Simulation summary

DFT-PBEsol predicts that ordered W0.125Mo0.875N (space group No. 187) (-3% [1-100] uniaxial strain) has a lattice constant a of 2.776 Å, a lattice constant c of 22.77 Å, a density of 10.37 g/cm³, a mean distance to the nearest neighbour of 2.122 Å, a shortest distance from Mo to its first shell of neighbours of 2.107 Å and a longest distance from Mo to its first shell of neighbours of 2.225 Å.

r2SCAN+rVV10 predicts that Ca1 O4 Sr1 V1 (space group No. 107) has a density of states within about 0.2 eV of the Fermi level of 0.268 states/eV per atom, a spin polarisation near the Fermi level of 87.91 % and a largest spin moment on one atom of 0.933 μB.

MACE-MPA-0 (machine-learned potential) gives Ca2 O4 S2 Ti1 Zr1 (space group No. 107) a formation energy of -2.84 eV per atom.

Experiment gives N1 W1 (P-6m2) a volume of 10.23 Å³/atom (diffraction). DFT (r2SCAN) predicts that N1 W1 (space group No. 186) has a volume of 11.7 Å³ per atom.

Measurements on Ge1 O3 Sr1 (triclinic, P-1) at ambient pressure find a density of 4.47 g/cm³ (direct density measurement). DFT-PBE predicts that Ge1 O3 Sr1 (space group No. 155) (pressurized to 10 GPa) has a lattice constant a of 5.640 Å, a lattice constant c of 13.36 Å, a density of 5.636 g/cm³, a mean distance to the nearest neighbour of 2.013 Å, a shortest distance from O to its first shell of neighbours of 1.931 Å and a longest distance from O to its first shell of neighbours of 1.982 Å.

DFT-PBEsol predicts that cubic Laves phase TiCo2 (+3% [001] uniaxial strain) has a computed band gap of 0.00 eV.

PET-OMAD-S (machine-learned potential) predicts that Nb1 O5 Ta1 (space group No. 6) ((001) in-plane biaxial strain of +1.2%) (remark: without LO-TO splitting) has a highest zone-center phonon frequency of 795 cm⁻¹.

Experimentally, unstrained As2 Ca1 Cd2 (P-3m1) has a volume of 23.99 Å³/atom (diffraction). PBEsol+D3 gives As2 Ca1 Cd2 (space group No. 164) ((0001) in-plane biaxial strain of -1.5%) a volume of 22.5 Å³ per atom.

DFT (LDA) gives HfF2I2 (space group Cmmm) a computed smallest direct gap of 1.457 eV.

PBE+D3(BJ) predicts that TaWSe4 (space group P-6m2) has a formation energy of -0.67 eV per atom.

When ZnS (F-43m) is measured, the band gap is 3.6 eV (sphalerite). DFT (r2SCAN) predicts that zinc-blende ZnS has a computed smallest direct gap of 2.703 eV.

RPBE gives ordered W0.5Mo0.5Co3 (space group No. 187) a net magnetic moment of 0.20 μB per atom.

DFT (r2SCAN) gives Cr1 O4 W1 (space group No. 113) (+3% equibiaxial strain in (110), other strain components zero) a net magnetic moment of 0.00 μB per atom.

PET-OMat-S (machine-learned potential) gives Cd2SSe (space group P-4m2) (+4.5% biaxial strain in the (001) plane) (remark: without LO-TO splitting) a highest zone-center phonon frequency of 223 cm⁻¹.

DFT-PBE gives Al1 Nb1 O4 (space group No. 115) (remark: without LO-TO splitting) a highest zone-center phonon frequency of 709 cm⁻¹.

PBE0@PBE predicts that Ba1 Hf1 O6 Sn1 Sr1 (space group No. 216) has a computed band gap of 6.62 eV.

MACE-MPA-0+D3(BJ) (machine-learned potential) predicts that β-InSe (pressurized to 1 GPa) has a volume of 29.4 Å³ per atom.

When ThO2 (thorianite, Fm-3m) is measured, the density is 9.991 g/cm³. DFT (r2SCAN) predicts that PbCl2-type ThO2 has a density of 10.64 g/cm³, a mean distance to the nearest neighbour of 2.335 Å, a lattice constant a of 6.156 Å, a lattice constant b of 3.765 Å, a lattice constant c of 7.109 Å and a shortest distance from Th to another atom of 2.321 Å.

Stillinger-Weber (force field) predicts that Cd3 S1 Se5 Zn3 (space group No. 156) has a shear modulus (Hill average) of 32.42 GPa, a Young's modulus (Hill average) of 82.97 GPa, an elastic constant C11 of 114.7 GPa, an elastic constant C12 of 43.09 GPa, an elastic constant C13 of 36.19 GPa and an elastic constant C33 of 105.5 GPa.

DFT (LDA) gives Mg1 N2 Sn1 (space group No. 160) a volume of 13.7 Å³ per atom.

Experiment gives Er (P63/mmc) a volume of 30.64 Å³/atom (diffraction). DFT-PBEsol gives fcc Er a volume of 30.3 Å³ per atom.

MS2 gives Mg4MnO5 (space group R-3m) (+1.6% uniaxial strain along [0001]) a net magnetic moment of 0.50 μB per atom.

SevenNet-l3i5 (machine-learned potential) predicts that GdN (space group Fm-3m) (at 4 GPa) (remark: without LO-TO splitting) has a highest zone-center phonon frequency of 225 cm⁻¹.

DFT (r2SCAN) gives N6 Ti5 Zr1 (space group No. 12) a volume of 10.0 Å³ per atom.